{"formula": "Ag2CuSn", "sg": "Pmm2", "xc": "LDA (VWN)", "calculated band gap [eV]": 0.00}
{"formula": "Zn6TeS2Se3", "sg": "C2, no. 5", "xc": "GGA-PBE", "formation energy [eV/atom]": -0.73}
{"formula": "InYO3", "sg": "R32, no. 155", "xc": "GGA-PBE", "density [g/cm³]": 5.936, "mean distance to the nearest neighbour [Å]": 2.200, "lattice constant a [Å]": 5.668, "lattice constant c [Å]": 15.18, "mean distance from the In site to its 6 nearest neighbours [Å]": 2.242}
{"formula": "WSeTe", "case": "sheet, -0.5% in-plane biaxial strain", "xc": "DFT-LDA", "energy relative to the unstrained cell [meV/atom]": 1.001, "mean in-plane stress, positive in tension [N/m]": -0.720}
{"formula": "NbLaO4", "sg": "P-4m2, no. 115", "xc": "GGA-PBE", "hole mass (harmonic mean over directions) [m_e]": 6.601}
{"formula": "Ag2FBr", "sg": "Amm2, no. 38", "case": "at 12 gigapascals", "xc": "GGA-PBEsol", "change in volume [%]": -16.27}
{"formula": "Al3CuNiCo", "sg": "Cmcm, no. 63", "case": "at 3 gigapascals", "xc": "r²SCAN+rVV10", "density of states within about 0.4 eV of the Fermi level [states/eV per atom]": 0.460}
{"formula": "HfSnS4", "sg": "P3m1", "xc": "PET-OMat-S+D3(BJ) (machine-learned potential)", "volume [Å³/atom]": 22.2}
{"formula": "ordered Ta0.5Nb0.5P", "sg": "Pc, no. 7", "case": "-3% isotropic strain within the (001) plane", "xc": "GGA-PBEsol", "volume [Å³/atom]": 15.0}
{"formula": "VSe", "sg": "Cmcm, no. 63", "experiment": "VSe (P63/mmc): volume = 16.59 Å³/atom (diffraction)", "xc": "GGA-PBEsol", "volume [Å³/atom]": 16.7}
{"formula": "Al2YLaO6", "sg": "I-42m, no. 121", "case": "-2% isotropic strain within the (001) plane", "xc": "GGA-PBE", "calculated smallest direct gap [eV]": 3.487}
{"formula": "NiNaAs3O9", "sg": "P-6c2, no. 188", "xc": "PBE+U", "volume [Å³/atom]": 14.9}